Simulation summary

compound; symmetry; system; theory; remark; result; measured
SrMnF6; R-3m; -; r2SCAN meta-GGA; -; "harmonic mean of the directional hole effective masses 4.260 m_0; max. atomic spin moment ms 2.565 μB; mL (most magnetic element) -0.017 μB"; -
Cs2RbMg12As9; Cmmm; -; DFT (PBEsol); -; "harmonic mean of the directional hole effective masses 0.901 m_0; ΔE_mix vs. P4/mmm CsMg4As3 and P4/mmm RbMg4As3 0.539 meV per atom"; -
La3YCu4S4Te4; P1; -; r2SCAN meta-GGA; -; "harmonic mean of the directional hole effective masses 0.418 m_0; modulus of rigidity (Hill average) 33.60 GPa; VRH-averaged elastic modulus E 86.14 GPa; ΔE_mix vs. P21/c YCuSTe and P21/c LaCuSTe 2.180 meV per atom; polycrystalline Poisson's ratio ν (Hill average) 0.282; polycrystalline longitudinal elastic wave velocity vl 4.209 km/s"; -
Zn3Sn5O8; P4mm; -; rVV10; -; harmonic mean of the directional hole effective masses 1.496 m_0; -
Al3BAsP3; Cm; -; r2SCAN meta-GGA; -; "harmonic mean of the directional hole effective masses 0.301 m_0; modulus of rigidity (Hill average) 61.34 GPa; VRH-averaged elastic modulus E 152.1 GPa; ΔE_mix vs. Cm Al3BAs4 and Cm Al3BP4 -25.51 meV per atom; polycrystalline Poisson's ratio ν (Hill average) 0.240; HV (empirical estimate) 9.262 GPa"; -
In3GaTeSeS2; Pm; -; TASK; -; harmonic mean of the directional hole effective masses 0.537 m_0; -
Hg2GeTe4; Fmm2; -; DFT (PBEsol); -; harmonic mean of the directional hole effective masses 0.091 m_0; Hg2GeTe4 (I-4): hole mass = 0.21 m_e (polycrystal, 323 K, density-of-states mass from Seebeck and Hall data)
SnGeSi4N8; Pm; -; DFT (PBEsol); doubtful; harmonic mean of the directional hole effective masses 1.508 m_0; -
Cs2Pb2STe2; C2/m; -; DFT (PBEsol); -; "harmonic mean of the directional hole effective masses 1.118 m_0; modulus of rigidity (Hill average) 3.73 GPa; VRH-averaged elastic modulus E 10.23 GPa; polycrystalline Poisson's ratio ν (Hill average) 0.373; polycrystalline longitudinal elastic wave velocity vl 1.845 km/s"; -
Cu4Mg2SiGeSe3S5; Cm; -; DFT (PBEsol); -; "harmonic mean of the directional hole effective masses 0.410 m_0; ΔE_mix vs. Amm2 Cu4Mg2SiGeS8 and Amm2 Cu4Mg2SiGeSe8 4.431 meV per atom"; -
CaCdOS; Pmm2; -; DFT (PBEsol); doubtful; harmonic mean of the directional hole effective masses 0.687 m_0; -
Re2SSe2Te; P-1; isolated sheet, 1-layer-thick film; rVV10; -; harmonic mean of the directional hole effective masses 1.175 m_0; -
Sr2ZnPBi; P2_1/m; -; r2SCAN+SOC; -; harmonic mean of the directional hole effective masses 0.130 m_0; -
MgCd3SeTe3; P3m1; -; r2SCAN meta-GGA; -; harmonic mean of the directional hole effective masses 0.316 m_0; -
sodium tin bromide; Cmc2_1; -; DFT-LDA; -; harmonic mean of the directional hole effective masses 1.238 m_0; -
SrMnTeO6; P312; -; BEEF-vdW; -; "harmonic mean of the directional hole effective masses 3.265 m_0; max. atomic spin moment ms 2.708 μB"; -